DFT results

Formula & Space group & Case & Functional & Remark & Result & expt. \\
\hline
orthorhombic TaNiCo$_2$Cu$_2$ & Imm2 & - & TM & - & formation energy 0.03 eV per atom & - \\
tetragonal LiNi$_2$P$_2$ & I4/mmm & +1.5% isotropic strain within the (001) plane & r2SCAN & - & volume 13.0 Å³ per atom & unstrained LiNi2P2 (I4/mmm): volume = 13.04 Å³/atom (diffraction) \\
Li2TlAsSe4 & I-42m & - & MACE-MPA-0 (machine-learned potential) & - & shear modulus (Hill average) 7.13 GPa; Young's modulus (Hill average) 18.53 GPa; elastic constant C11 33.02 GPa; elastic constant C12 16.48 GPa; elastic constant C13 11.00 GPa; elastic constant C33 13.88 GPa & - \\
CsRbGeBr3Cl & I4mm & - & HSE06 & - & theoretical band gap 1.80 eV & - \\
Zr2GeN & P63/mmc & - & HSE03+SOC & - & density of states within about 0.2 eV of the Fermi level 0.351 states/eV per atom & - \\
Fe2Al & P-3m1 & - & PBEsol+DMFT & - & theoretical band gap 0.00 eV & - \\
LiAgAl2Te2Se2 & C2 & - & PET-OMat-S (machine-learned potential) & - & transverse speed of sound in a polycrystal 1.937 km/s; elastic Debye temperature 214.3 K & - \\
tetragonal ScPd$_5$Sb & P4/mmm & - & PBEsol & - & elastic constant C33 209.1 GPa; elastic constant C44 82.52 GPa; Poisson's ratio (Hill average) 0.331; longitudinal speed of sound in a polycrystal 4.897 km/s; transverse speed of sound in a polycrystal 2.463 km/s; elastic Debye temperature 321.4 K & - \\
tetragonal AgAl & P4mm & - & AM05 & - & theoretical band gap 0.00 eV & - \\
monoclinic Pt$_2$AgAu & P2/m & +2% (001) biaxial strain, out-of-plane dimension fixed & PBEsol & - & lowest optical phonon at the zone centre (negative if imaginary) 69.38 cm⁻¹ & - \\
monoclinic ordered In$_{0.75}$Ga$_{0.25}$P$_{0.75}$As$_{0.25}$ & Pm & under 6 GPa & rMS-RPBEl & - & theoretical smallest direct gap 1.003 eV & - \\
orthorhombic ordered ZnS$_{0.4}$Te$_{0.6}$ & Imm2 & - & r2SCAN & - & volume 24.7 Å³ per atom & - \\
trigonal La$_2$AgIn$_3$ & P3m1 & under 1.5 GPa & HSE06 & without LO-TO splitting & highest zone-center phonon frequency 163 cm⁻¹ & - \\
triclinic iron tetranitride & P-1 & - & LDA & - & density of states within about 0.2 eV of the Fermi level 0.359 states/eV per atom; spin polarisation near the Fermi level -40.78 %; largest spin moment on one atom 0.133 μB & - \\
Zr2PtAl3 & Cmmm & - & PET-OMat-S (machine-learned potential) & - & volume 17.7 Å³ per atom & - \\
Zn4SeTe3 & P3m1 & - & DD-r2SCANH & - & theoretical smallest direct gap 1.872 eV & - \\
tetragonal ZnAlBSe$_4$ & I-4 & - & SevenNet-0 (machine-learned potential) & - & lowest optical phonon at the zone centre (negative if imaginary) 66.28 cm⁻¹ & - \\
tetragonal Ta$_3$V$_3$N$_4$ & P4mm & - & PBEsol & - & elastic constant C33 529.2 GPa; elastic constant C44 79.31 GPa; Poisson's ratio (Hill average) 0.303; longitudinal speed of sound in a polycrystal 6.548 km/s; transverse speed of sound in a polycrystal 3.481 km/s; elastic Debye temperature 525.0 K & - \\
orthorhombic PbMg$_3$SeTe$_3$ & Pmm2 & - & r2SCAN & - & volume 35.0 Å³ per atom & - \\
trigonal MgSnS$_2$ & P3m1 & - & PBEsol & - & volume 24.1 Å³ per atom & - \\
monoclinic silver metaborate & Cc & - & MACE-MPA-0 (machine-learned potential) & doubtful: it relaxed to a cell whose proportions differ from the given one's by over 8%; without LO-TO splitting & highest zone-center phonon frequency 1338 cm⁻¹ & - \\
AlSi2HS & P3m1 & - & TASK & - & mean electron effective mass 0.56 electron masses & - \\
ScNiCu & Imma & - & PET-OMat-S (machine-learned potential) & - & formation energy -0.36 eV per atom & - \\
rhombohedral CsAg$_2$RhF$_6$ & R-3 & +0.8% [11-20] uniaxial strain & HSE12s+SOC & - & theoretical smallest direct gap 4.584 eV & - \\